DFT results

Within PW91, NbTaS5 (space group #38) is found to have a density of states N(E) averaged over approximately E_F ± 0.2 eV of 0.583 states/eV per atom.
Within DFT (PBEsol), SnCuAg2 (space group #31) (P = 8 GPa) is found to have a density of states N(E) averaged over approximately E_F ± 0.2 eV of 0.237 states/eV per atom.
WTa3C4 (space group #12) (+3% (001) biaxial strain, out-of-plane dimension fixed) was studied in DFT (PBE), where its mean nearest-neighbour distance equals 2.229 angstrom, its shortest center-to-vertex distance in the C coordination polyhedron equals 2.221 angstrom and its maximum distance from C to its first-shell neighbors equals 2.306 angstrom.
NbSc2SrO6 (space group #155) was studied in DFT (PBEsol), where its a-axis length equals 5.630 angstrom, its unit-cell edge length c equals 13.68 angstrom, its crystallographic density D_x equals 4.863 g/cm³ and its mean nearest-neighbour distance equals 2.001 angstrom.
Within DFT (PBEsol), an isolated sheet of GeIn2Te4 is found to have an electron work function of 5.13 eV.
Within PET-OMAD-S (machine-learned potential), HfO2 (space group #137) (sheared by +4.5% between the [100] and [001] axes) (remark: without LO-TO splitting) is found to have a highest-frequency Γ mode without LO–TO splitting of 660 cm-1. In the lab, unstrained HfO2 (P21/c) shows a highest zone-centre phonon of 773 cm⁻¹ (Raman scattering).
Within DFT (PBEsol), a sheet of Sb2STe2 (+0.75% biaxial strain in its plane) is found to have an elastic strain energy of 0.822 meV per atom and an average in-plane stress σ_2D (+ tensile, − compressive) of 0.619 N/m.
Within DFT (PBE), Y3Sc2InN6 (space group P3m1) (-0.5% biaxial strain in the (0001) plane) is found to have a hole eff. mass (directional harmonic avg.) of 0.436 m_0, an elastic strain energy of 0.882 meV per atom and a direction-averaged in-plane stress σ_ip (positive for tension) of -1.962 GPa.
Within GLLB-SC, ZnBe5Hg3Cd3S12 (space group #157) is found to have a calculated E_gap of 1.85 eV.
Within PET-OMat-S (machine-learned potential), InCuSe2 (space group #160) is found to have an isotropic shear modulus μ (Hill approximation) of 19.12 GPa, an E_VRH of 50.83 GPa, a C11 of 86.56 GPa, a C12 of 41.72 GPa, a C13 of 26.47 GPa and a C33 of 85.24 GPa. Measurements on InCuSe2 (I-42d) find a shear modulus of 21.81 GPa (polycrystal, 295 K, from pulse-echo speeds of sound). Measurements on InCuSe2 (chalcopyrite, I-42d) find a Young's modulus of 68.8 GPa (ultrasound).
Within DFT (PBEsol), HgCs2GeCl6 (space group #38) (uniaxially strained by +1.5% along [001]) is found to have an a-axis length of 10.43 angstrom, a unit-cell parameter b of 7.439 angstrom, a unit-cell edge length c of 7.616 angstrom, a crystallographic density D_x of 4.225 g/cm³, a mean nearest-neighbour distance of 2.763 angstrom and a shortest center-to-vertex distance in the Cl coordination polyhedron of 2.385 angstrom.
Co20Mn3P6 (space group #225) was studied in DFT (PBE), where its a-axis length equals 10.97 angstrom.
TaSbS5 (space group #107) was studied in DFT (r2SCAN) (remark: doubtful: it includes the strain energy of another functional's geometry), where its ΔE_f equals -0.22 eV atom⁻¹.
PbCdLa3Ca3 (space group #166) was studied in DFT (PBEsol), where its a-axis length equals 6.953 angstrom, its unit-cell edge length c equals 17.92 angstrom, its crystallographic density D_x equals 5.687 g/cm³ and its mean nearest-neighbour distance equals 3.476 angstrom.
MgCdHgTe3 (space group P3m1) was studied in PBEsol+D3(BJ), where its θ_D from elastic constants equals 150.8 K.
Within MACE-MPA-0 (machine-learned potential), Co2Si (space group #189) is found to have a volume of 11.1 Å3/atom. Experimentally, Co2Si (Pnma) has a volume of 10.89 Å³/atom (diffraction).
NiPdCoMn (space group #25) ((001) in-plane biaxial strain of -3%) was studied in DFT (PBE), where its maximum distance from Pd to its first-shell neighbors equals 2.825 angstrom and its ε_⊥ (normal to the (001) plane) equals 2.870 %.
CuSnO2 (space group #99) was studied in PBE+D3(BJ), where its crystallographic density D_x equals 5.894 g/cm³, its mean nearest-neighbour distance equals 2.034 angstrom, its a-axis length equals 3.858 angstrom, its unit-cell edge length c equals 4.056 angstrom and its mean bond length between the Cu site and its 4 nearest neighbours equals 1.959 angstrom.
Within DFT (PBEsol), IrRu2TiO8 (space group #10) is found to have a calculated E_gap of 0.00 eV.
BiTiO3 (space group Pm-3m) was studied in PET-OMat-S (machine-learned potential), where its K_0 equals 179 GPa.
Within HSE06@PBE, hexagonal GeSb4Te7 (space group P-3m1) (+1.2% biaxial strain in the (0001) plane) (remark: doubtful: the step to a band edge, which was taken from another method's bands, may not hold here) is found to have a calculated minimum direct band gap of 0.248 eV.
β-HfNBr (space group #166) was studied in PBE+D3(BJ), where its calculated E_gap equals 1.81 eV.
AlGaScN3 (space group #107) was studied in DFT (PBEsol) (remark: doubtful), where its static dielectric constant κ equals 63.5.
ordered Hf0.25Zr0.5Ti0.25Si (space group #6) was studied in DFT (r2SCAN), where its calculated E_gap equals 0.00 eV.